How well do first-principles methods describe 8H-BaMnO3 (P63/mmc)?

Volume
- calculated, r²SCAN+U: 13.15 Å³/atom
- expt.: 13.03 Å³/atom (diffraction)